Compound & Space group & System & experimental value & Method & Cell volume per atom [Å^3/atom] \\
\hline
chalcopyrite cadmium germanium arsenide & - & at 1 GPa & - & hybrid DFT (HSE06) & 24.9 \\
tetragonal CuPt2Zr & #139 & - & - & MS0 & 15.3 \\
tetragonal IrFe4 & #87 & -1.2% biaxial strain in the (100) plane & - & DFT-PBEsol & 11.6 \\
BiSeBr & P63mc & - & - & PBEsol+D3 & 29.9 \\
cubic Co21Mn2B6 & #225 & at 1.5 GPa & - & PET-OMat-S (machine-learned potential) & 9.6 \\
rhombohedral PbZnO3 & #155 & R32 order with 71% unlike pairs & - & DFT (r2SCAN) & 12.3 \\
triclinic C8H6BrN3O2 & #2 & +1.2% biaxial strain in the (001) plane & unstrained C8H6BrN3O2 (P-1): volume = 11.27 Å³/atom (298 K, diffraction) & r2SCAN+rVV10 & 10.7 \\
tetragonal Pd3MnHf4 & #123 & - & - & PET-OMat-S (machine-learned potential) & 17.6 \\
Cd3Zn2Te5 & Cm & -0.8% biaxial strain in the (100) plane & - & DFT (r2SCAN) & 32.1 \\
trigonal Ti2VSi3C6 & #156 & at 2 GPa & - & DFT-PBEsol & 11.2 \\
tetragonal AlNi2V & #123 & +1% biaxial strain in the (001) plane & - & DFT-PBEsol & 11.7 \\
BaAl2SnO6 & P4/mmm & - & - & DFT (r2SCAN) & 10.7 \\
orthorhombic Hg2CdMgS4 & #25 & - & - & PET-OMAD-S (machine-learned potential) & 24.4 \\
hexagonal MoCr4N3 & #194 & - & - & MACE-MPA-0 (machine-learned potential) & 9.8 \\
tetragonal Pd5Ni7Ti2Sc2 & #121 & -3% biaxial strain in the (001) plane & - & DFT (r2SCAN) & 13.0 \\
monoclinic Pb8S5Se3 & #12 & C2/m order with 46% unlike pairs & - & DFT-PBEsol & 26.7 \\
Ba3Zn2Pb2Ge2 & Cm & - & - & MACE-MPA-0 (machine-learned potential) & 31.8 \\
monoclinic Al4AsSb3 & #7 & - & - & hybrid DFT (HSE06) & 27.6 \\
orthorhombic Pb3HgSe2Te2 & #65 & +2.4% biaxial strain in the (010) plane & - & SevenNet-l3i5 (machine-learned potential) & 32.7 \\
trigonal Nb2FeBa3O9 & #164 & - & - & DFT-PBEsol & 13.4 \\
TiNbPd8 & P4/m & - & - & DFT (r2SCAN) & 15.1 \\
Na2ZnSnSe4 & I-42m & at 2 GPa & - & DFT (r2SCAN) & 22.9 \\
rhombohedral Al2NP & #160 & - & - & TM & 14.8 \\
LiZnGe & P63/mmc & - & LiZnGe (P-6m2): volume = 16.49 Å³/atom (diffraction) & OFR2 & 15.6 \\
trigonal Zn8S5Se2Te & #156 & -1.5% biaxial strain in the (0001) plane & - & DFT (r2SCAN) & 20.9 \\
trigonal CuSrTeO6 & #163 & +0.8% biaxial strain in the (0001) plane & - & PET-OMat-S (machine-learned potential) & 14.1 \\
rhombohedral Mo2W2Nb3 & #166 & - & - & DFT-PBEsol & 16.2 \\
CsCl-type InPd & - & - & - & LAK & 18.8 \\
monoclinic Ir2Nb & #12 & - & - & DFT (r2SCAN) & 15.3 \\
orthorhombic WTa3 & #71 & - & - & hybrid DFT (HSE06) & 17.5 \\
Te & Pm-3m & - & Te (P3121): volume = 34.00 Å³/atom (diffraction) & WC & 31.2 \\
hexagonal strontium oxide & #194 & -1% biaxial strain in the (11-20) plane & unstrained SrO (Fm-3m): volume = 17.18 Å³/atom (diffraction) & hybrid DFT (HSE06) & 16.7 \\